Within PET-OMat-S (machine-learned potential), Fe7Rh3PdNi3 (space group P4mm) (remark: without LO-TO splitting) is found to have a top optical phonon of 265 cm-1.
Within DFT (r2SCAN), TaNbPd6 (space group P-6m2) (+1% biaxial strain in the (11-20) plane) is found to have a lattice constant a of 5.538 Å, a lattice constant c of 4.694 Å, a density of 12.26 g/cm³, a mean distance to the nearest neighbour of 2.724 Å, a shortest distance from Pd to its first shell of neighbours of 2.714 Å and a longest distance from Pd to its first shell of neighbours of 2.845 Å.
Within DFT (PBEsol), MgHf2Ni4Al (space group P312) is found to have a volume of 14.4 Å³/atom.
Within rev-vdW-DF2, Mg3Sn2ZnO6 (space group P4mm) (at 4.5 GPa) is found to have a volume of 14.0 Å³/atom.
cubic BaZrO3 (space group Pm-3m) (P4/mbm starting geometry) was studied in DFT (PBEsol), where its static permittivity equals 72.8. When it is measured, the static permittivity is 40 (cubic perovskite, ceramic, 10 K, dielectric spectroscopy).
Sr3Zn6Al3PbGe2 (space group Fmm2) was studied in PET-OMat-S (machine-learned potential), where its volume equals 22.1 Å³/atom.
Within PET-OMat-S+D3(BJ) (machine-learned potential), HgZn6S7 (space group R3m) is found to have a bulk modulus of 72 GPa.
B2 CaCd was studied in DFT (r2SCAN), where its density of states within about 0.2 eV of the Fermi level equals 0.599 states/eV per atom, its mean Fermi velocity equals 7.874 10⁵ m/s and its energy relative to the Pnma structure equals -43.11 meV/atom.
Within r²SCAN+rVV10, SbI3 (space group P-31m) (lattice fixed to that of RuI3) is found to have a calculated smallest direct gap of 1.444 eV. In experiments on unstrained SbI3 (R-3), the band gap is 2.3 eV.
Ti2W7 (space group P-3m1) (uniaxial strain ε = +3.6% along [1-100]) was studied in DFT (PBEsol), where its density of states within about 0.2 eV of the Fermi level equals 0.661 states/eV per atom, its energy relative to the unstrained cell equals 13.15 meV/atom and its uniaxial stress, positive in tension equals 7.766 GPa.
Within DFT (PBEsol), CsCl-type IrAl (+1.5% equibiaxial strain in (111), other strain components zero) (remark: doubtful) is found to have a mean Fermi velocity of 3.758 10⁵ m/s.
Within DFT (LDA), SnGe5 (space group P21/m) (+1.5% biaxial strain in the (001) plane) is found to have a calculated band gap of 0.00 eV.
Zr2VSb (space group P4/mmm) was studied in DFT (r2SCAN), where its energy of formation equals -0.33 eV/atom.
Within hybrid DFT (HSE06), Ti3VC2P2 (space group P-6m2) (P-6m2 chemical order, 20% hetero-pairs) is found to have a density of states within about 0.4 eV of the Fermi level of 0.330 states/eV per atom.
CeSF (space group P63/mmc) was studied in DFT (r2SCAN), where its density of states within about 0.2 eV of the Fermi level equals 1.793 states/eV per atom, its spin polarisation near the Fermi level equals 99.99 % and its largest spin moment on one atom equals 0.962 μB.
Ba3IrO6 (space group Fm-3m) was studied in MACE-MPA-0 (machine-learned potential) (remark: without LO-TO splitting), where its top optical phonon equals 725 cm-1.